Simulation summary

[BEEF-vdW] Te2O3F2 (space group #2): calculated smallest direct gap = 3.550 eV
[DD-PBE0] BeTe (space group F-43m), +1.5% biaxial strain in the (111) plane: calculated smallest direct gap = 4.178 eV [expt.: unstrained BeTe (zinc blende, F-43m): smallest direct gap = 4.1 eV (300 K, optical reflection)]
[optB88-vdW] Cd4HgSe5 (space group #160), at p = 8 GPa (remark: doubtful: the gap is so narrow that the bands may be crossed or inverted): calculated smallest direct gap = 0.131 eV
[HSE] MgZn4O5 (space group I-4m2): calculated smallest direct gap = 2.786 eV, hole effective mass (harmonic mean over directions) = 0.890 m_e, shear modulus (VRH average) = 46.77 GPa, Young's modulus (Voigt–Reuss–Hill average) = 126.3 GPa, elastic stiffness constant C11 = 225.6 GPa, elastic stiffness constant C12 = 72.45 GPa [expt.: Zn0.8Mg0.2O (alloy, Fm-3m): smallest direct gap = 4.73 eV (film, abstract says band gap)]
[r²SCANh] RbLaPbF6 (space group #143): calculated smallest direct gap = 6.503 eV
[HISS] Cd6Zn2SSe7 (space group #156), (0001) biaxial strain, ε = +1.5%: calculated smallest direct gap = 2.083 eV, strain energy = 3.602 meV per atom, half-trace of the in-plane stress tensor (compression negative) = 1.425 GPa
[GW (G₀W₀@HSE06)] In2Al3N5 (space group #160), at p = 10 GPa: calculated smallest direct gap = 2.687 eV
[mTASK] thortveitite-type lutetium pyrosilicate, +3% biaxial (100) strain at constant perpendicular cell length: calculated smallest direct gap = 7.856 eV [expt.: unstrained Lu2Si2O7 (C2/m): optical gap = 7.15 eV (10 K, exciton peak in synchrotron VUV luminescence excitation)]
[HSE] Cu3N (space group Pm-3m), +2.25% biaxial strain in the (001) plane: calculated smallest direct gap = 1.766 eV, strain energy = 10.91 meV per atom, half-trace of the in-plane stress tensor (compression negative) = 5.292 GPa [expt.: Cu3N (Pm-3m): smallest direct gap = 2.21 eV (film, deposited in pure N2 at 3.5 Pa, Tauc plot)]
[TM] BaSr2ZnSi2O8 (space group P-3m1), -2.25% biaxial strain in the (11-20) plane: calculated smallest direct gap = 4.916 eV
[HSEsol] Sc2GaN3 (space group #71), at the lattice parameters of Sc2AlN3: calculated smallest direct gap = 2.751 eV
[r²SCAN] SrZnO2 (space group R-3m): calculated smallest direct gap = 3.167 eV [expt.: SrZnO2 (Pnma): band gap = 3.95 eV (nanostructure, optical absorption edge)]
[r²SCAN] K4HgSb2 (space group #166): calculated smallest direct gap = 1.260 eV
[optB88-vdW] Ge2SiN4 (space group #74): calculated smallest direct gap = 2.497 eV
[HSE03] Pb4SSeTe2 (space group P3m1): calculated smallest direct gap = 1.274 eV, hole effective mass (harmonic mean over directions) = 0.405 m_e
[GGA-PBEsol] hexagonal InGaO3 (space group #194), -2.25% axial strain along [11-20] at fixed cross-section: calculated smallest direct gap = 1.944 eV [expt.: unstrained InGaO3 (β-Ga2O3 type, C2/m): band gap = 3.3 eV (approximate)]
[GGA-PBEsol] InAlN2 (space group #160), (10-10) biaxial strain, ε = +1.5%: calculated smallest direct gap = 0.626 eV [expt.: Al0.5In0.5N (alloy, wurtzite, P63mc): optical gap = 2.56 eV (film, sputtered on sapphire, degenerate n-type 10^20-10^21 cm-3, Burstein-Moss shifted)]
[SOGGA11-X] BaCaBiTaO6 (space group R3): calculated smallest direct gap = 6.084 eV
[AM05] BaWSe4 (space group #141), (001) biaxial strain, ε = -2%: calculated smallest direct gap = 0.973 eV
[PBE0] La2YLuO6 (space group #14) (remark: doubtful: the step to a band edge, which was taken from another method's bands, may not hold here): calculated smallest direct gap = 7.150 eV
[GGA-PBEsol] MgZnSe2 (space group I-42d): calculated smallest direct gap = 1.870 eV
[MN15] BePb4SSe4 (space group #160): calculated smallest direct gap = 2.932 eV
[HSE] CdMgTe2 (space group #25): calculated smallest direct gap = 2.257 eV
[HSE] K3AuO2 (space group #72), at the lattice parameters of K3AgO2: calculated smallest direct gap = 3.357 eV
[GW (G₀W₀@r²SCAN)] calcium hexafluoroplumbate (space group #225), at p = 4 GPa: calculated smallest direct gap = 7.904 eV
[optB88-vdW] Sc2InAl2N5 (space group #12): calculated smallest direct gap = 2.040 eV
[sX-LDA] Sc2O2Se (space group P-3m1): calculated smallest direct gap = 2.569 eV
[HISS] silicon disulfide (space group #33), (001) biaxial strain, ε = -0.75%: calculated smallest direct gap = 4.921 eV, strain energy = 0.579 meV per atom, half-trace of the in-plane stress tensor (compression negative) = -0.577 GPa
[HSE] Ga2SeTe2 (space group Cc), -0.5% biaxial strain in the (010) plane: calculated smallest direct gap = 1.991 eV [expt.: unstrained Ga2SeTe2 (defect zincblende with ordered vacancy planes, F-43m): band gap = 1.22 eV (optical transmission and reflectance)]
[HSE] SnSi4Ge5 (space group #160): calculated smallest direct gap = 0.483 eV
[AM05] Ag2TlPO4 (space group #121), at the lattice parameters of Na2TlPO4: calculated smallest direct gap = 1.911 eV
[evGW0@r²SCAN] hcp Ar (space group P63/mmc), at 4 GPa: calculated smallest direct gap = 13.90 eV [expt.: Ar (solid, Fm-3m) at ambient pressure: band gap = 14.17 eV (exciton absorption spectrum)]